First-principles data

BC₂V₆ [#148] | LDA | theoretical Eg: 0.00 eV
Pd2Sn4Sb [R-3m] | PBEsol+DMFT | theoretical Eg: 0.00 eV
BaPt4In6 [I-42m], (100) surface, 10.6 Å film | PBEsol | theoretical Eg: 0.00 eV
CaAuAlGe [#160] | r2SCAN-L | theoretical Eg: 0.00 eV
TlCuSe [#129] | r2SCAN+rVV10 (remark: doubtful: the gap is so narrow that the bands may be crossed or inverted) | theoretical Eg: 0.09 eV [observed: TlCuSe (P4/nmm): band gap = 0.56 eV (polycrystal, doped, Arrhenius fit of Hall carrier density)]
Y₂GaSn₂ [#12] | HSE06 | theoretical Eg: 0.00 eV
ZrRuAl(100) surface [#63], 4.1 Å film | HSE06 | theoretical Eg: 0.00 eV
CsAcS₂(112̄0) surface [#160], 4.4 Å film | mBEEF | theoretical Eg: 2.92 eV
RbI₃ [#62] | r2SCAN | theoretical Eg: 2.06 eV
Ti2PtCuAl2 [P-6m2], (11-20) surface, 8.7 Å film | MS-B86bl | theoretical Eg: 0.00 eV
BaCu₄P₂ [#166] | r2SCAN | theoretical Eg: 0.00 eV
In₂SeS [#31], sheet, 2 layers | TASK | theoretical Eg: 2.32 eV
Pb₂SeTe(100) surface [#31], 9.1 Å film | HISS | theoretical Eg: 1.42 eV [observed: bulk PbSe0.5Te0.5 (alloy, Fm-3m): band gap = 0.3 eV (300 K, optical gap)]
YScGa, (100) film, about 8 Å thick (on the ordered crystal's own axes), with Cd for the outermost Ga | HSE06 | theoretical Eg: 0.00 eV
Hf2Nb2Zn [I4/mmm], (110) surface, 7.0 Å film | HSE06 | theoretical Eg: 0.00 eV
Ba₂N(101̄1) surface [#166], 6.7 Å film | HSE06 | theoretical Eg: 0.00 eV [observed: bulk Ba2N (R-3m): band gap = 0 eV (metallic, no gap)]
Pt₄Cu(101) surface [#87], 9.8 Å film | LDA | theoretical Eg: 0.00 eV
La₆GeTe₃S₂(010) surface [#12], 12.9 Å film | HSE06 | theoretical Eg: 0.00 eV
CaZnSi(112̄0) surface [#194], 6.3 Å film | r2SCAN+rVV10 | theoretical Eg: 0.00 eV
FeCo₄Pt, (10-10) film, about 10 Å thick, with Mn for the outermost Co | r2SCAN | theoretical Eg: 0.00 eV
ThAsS [#129] | HSEsol | theoretical Eg: 0.00 eV
MnZn₂N₃(100) surface [#36], 14.1 Å film | r2SCAN (remark: not the ground state) | theoretical Eg: 0.20 eV
Ti₃AuAl₂(110) surface [#123], 4.0 Å film | HSE06 | theoretical Eg: 0.00 eV
YSc₂Pd₃(110) surface [#123], 9.4 Å film | HSE06 | theoretical Eg: 0.00 eV
Cs₃NaS₂ [#115] | r2SCAN+D4 | theoretical Eg: 2.02 eV
TaCu₂Al(110) surface [#99], 4.0 Å film | HISS | theoretical Eg: 0.00 eV
In₅AlAs₄P₂ [#1] | HSE06 | theoretical Eg: 1.16 eV
ScTiIr(001) surface [#62], 7.7 Å film | HSE06 | theoretical Eg: 0.00 eV
CuAl₃(112̄0) surface [#166], 4.2 Å film | r2SCAN | theoretical Eg: 0.00 eV
Nb₄Ru [#12] | r2SCAN | theoretical Eg: 0.00 eV
CsRbSn₄Br₁₀ [#97] | HSE06 | theoretical Eg: 3.19 eV
GeSiO4 [Pc] | LDA | theoretical Eg: 4.30 eV